Computed values

| compound | symmetry | case | functional | result | expt. |
|---|---|---|---|---|---|
| Ag2BeSiS4 | Pc | carriers: holes | HSE06 with spin-orbit coupling where it matters, at 300 K | density-of-states mass of the holes in HSE06 3.08 mₑ | - |
| Ba3Cu6O5Pb2Sc2 | Pmm2 | - | r2SCAN meta-GGA | surface energy of the lowest termination of the easiest face 0.45 J/m²; work function of the lowest termination of the easiest face 1.50 eV | - |
| Cl2Cu | Cmc2_1 | - | HSE06+D3 | volume 20.3 Å³/atom | Cl2Cu (C2/m): volume = 21.92 Å³/atom (diffraction) |
| As4GeHg2Si | I-4 | - | r²SCAN+rVV10 | density 6.81 g/cm³; energy above competing phases 43 meV/atom; cohesive energy 2.84 eV/atom; states at Fermi level 0.00 per eV per atom | - |
| HfMo2N4(121) | Pnnm | - | r2SCAN meta-GGA | work function 4.19 eV | - |
| In6Ni7Sr | Ibam | no spin | r2SCAN meta-GGA | density 8.36 g/cm³; cohesive energy 3.67 eV/atom; states at Fermi level 0.737 per eV per atom | - |
| SSn2Te | P2_1/m | - | r²SCAN+rVV10 | bulk modulus 29 GPa | - |
| Cs2I4Pd | P4/mmm | - | r²SCAN+rVV10 | shear modulus 6 GPa; Young's modulus 15 GPa | - |
| Al7Mn3SnTe16Tl | P1 | - | HSE06 hybrid DFT | density 4.82 g/cm³; energy above competing phases 66 meV/atom | - |
| Ge2ScY | Amm2 | - | r²SCAN+rVV10 | net magnetic moment 0.00 μB/atom | - |
| GeNi4Sn | Pmn2_1 | slab: large | r2SCAN meta-GGA | adsorption energy of Cl by r2SCAN -1.12 eV | - |
| Hf7O32PbZr8 | I-42m | - | r2SCAN meta-GGA | formation energy -3.55 eV/atom | - |
| Ba2Cu2Ga | Immm | - | GGA-PBEsol | formation energy -0.14 eV/atom | - |
| FGdO2Sr(121) | Pnma | - | r2SCAN meta-GGA | ionization energy 4.82 eV | - |
| claudetite (As2O3) | - | - | HSE06 hybrid DFT | calculated band gap 5.06 eV | band gap = 4.0 eV (monoclinic) |
| GeHf3O8 | I-42m | - | r2SCAN meta-GGA | density 9.43 g/cm³; energy above competing phases 12 meV/atom; cohesive energy 7.11 eV/atom | - |
| Ca3Lu2Nb2O12Yb | P1 | - | r2SCAN meta-GGA | electronic permittivity by r2SCAN 6.67 | - |
| Nb13O33Tl | Pmmm | - | r2SCAN meta-GGA | bulk modulus 73 GPa | - |
| Be2SeTe | Pna2_1 | - | HSE06+D3 | volume 18.7 Å³/atom | - |
| GaNaS2 | C2/c | - | r²SCAN+rVV10 | net magnetic moment 0.00 μB/atom | - |
| AlIrSi | Amm2 | - | r2SCAN meta-GGA | calculated band gap 0.00 eV | - |
| BrIn(110) | Cmcm | - | r²SCAN+rVV10 | surface energy 0.26 J/m2 | - |
| Br2F2Sn(001) | I4/mmm | - | r²SCAN+rVV10 | semilocal ionisation energy 7.38 eV; semilocal electron affinity 5.57 eV | - |
| Y7Ga16Sb | Cm | (11-1) surface | r2SCAN meta-GGA | surface energy 0.89 J/m2 | - |